Calculated properties

Task: estimate the LDA+SOC result for UPdAs2 (space group P4/nmm).
Answer: mean density of states in a window of roughly ±0.2 eV centred on E_F 1.386 states/eV per atom, largest local magnetic moment (spin contribution) 0.849 μ_B and largest magnitude of the atomic orbital moment μ_L 1.635 μ_B
In the lab, it shows an ordered moment of 1.69 μB (for U, 8.7 K, neutron diffraction).

Task: estimate the MACE-MPA-0 (machine-learned potential) result for LaYTa2O8 (space group C2) (+2% biaxial strain in the (001) plane).
Answer: strain energy E_s 5.475 meV per atom and average in-plane normal stress (+ tensile, − compressive) 2.942 GPa

Task: estimate the MACE-MPA-0 (machine-learned potential) result for TiMo5Ir2 (space group P-4m2) (+4.5% uniaxial strain along [100], other dimensions held).
Answer: strain energy E_s 31.14 meV per atom and applied uniaxial stress (σ > 0 for tension) 13.74 GPa

Task: estimate the MACE-MPA-0 (machine-learned potential) result for Ni₄AuIn (space group C2/m, No. 12).
Answer: bulk modulus K 137 GPa

Q: What does DFT-HSE06 give for Li2AgF3 (space group P-3m1) (at 4.5 GPa)?
A: The calculated VBM–CBM gap is 3.98 eV.

Q: What does vdW-DF2 give for Zr₂Ag (space group I4/mmm, No. 139)?
A: The cell volume per atom is 22.7 Å3/atom.
Experimentally, it has a volume of 21.08 Å³/atom (diffraction).

Task: estimate the DFT-HSE06 result for Ba₃SrTa₂O₉ (space group P6₃/m, No. 176) (under biaxial strain of +0.8% in the (0001) plane).
Answer: cell volume per atom 16.7 Å3/atom
In the lab, unstrained Ba3SrTa2O9 (P63/m) shows a volume of 16.35 Å³/atom (diffraction).

Task: estimate the DFT-PBEsol result for V3Te4 (space group C2/m).
Answer: magnetic moment per atom 0.29 μB/atom

Task: estimate the TASK result for Ba₃SrRh₂O₉ (space group P3̄m1, No. 164) (under an applied pressure of 6 GPa).
Answer: mean density of states in a window of roughly ±0.4 eV centred on E_F 0.289 states/eV per atom, spin polarization near E_F -90.41 % and largest local magnetic moment (spin contribution) 1.170 μ_B

Task: estimate the PET-MAD-S 1.6+D3(BJ) (machine-learned potential) result for C₁₈H₁₄O₂S₂ (space group P1̄, No. 2) (under an applied pressure of 2 GPa).
Answer: wavenumber of the lowest-lying optical phonon at the Brillouin zone centre (negative if imaginary) 62.68 cm^-1

Q: What does DFT-PBEsol give for LaIrGaSi (space group Cmcm, No. 63)?
A: The wavenumber of the lowest-lying optical phonon at the Brillouin zone centre (negative if imaginary) is 63.36 cm^-1.

Task: estimate the DFT-PBEsol result for SrTa₂Nb₂O₁₁ (space group Cm, No. 8).
Answer: cell volume per atom 15.4 Å3/atom

Q: What does DFT-PBEsol give for CoMoSe₄ (space group P2/c, No. 13)?
A: The mean density of states in a window of roughly ±0.4 eV centred on E_F is 0.555 states/eV per atom, the Voigt–Reuss–Hill shear modulus is 65.51 GPa, the isotropic Young's modulus in the Voigt–Reuss–Hill (VRH) scheme is 165.5 GPa, the Poisson's ratio (Voigt–Reuss–Hill average) is 0.263, the polycrystalline longitudinal elastic wave velocity v_l is 5.293 km/s and the S-wave velocity of the polycrystalline material is 2.999 km/s.

Task: estimate the MACE-MPA-0 (machine-learned potential) result for stannic selenide (SnSe₂) (space group P6₃/mmc, No. 194) (remark: doubtful: it includes the strain energy of another functional's geometry).
Answer: formation energy per atom -0.12 eV atom⁻¹
Measurements on SnSe2 (P-3m1) find a formation enthalpy of -121.34 kJ/mol.

Task: estimate the mBJ result for ordered Li₄Sn₀.₅Ge₀.₅O₄ (space group Amm2, No. 38) (sheared by +1.5% between the [010] and [001] axes).
Answer: electron effective mass 0.78 mₑ

Q: What does DFT-PBEsol give for ordered Zr₀.₅Ti₃.₅AuAg (space group I4mm, No. 107) (under biaxial strain of +2.25% in the (001) plane)?
A: The mean density of states in a window of roughly ±0.4 eV centred on E_F is 0.744 states/eV per atom, the strain energy E_s is 4.485 meV per atom and the average in-plane normal stress (+ tensile, − compressive) is 1.983 GPa.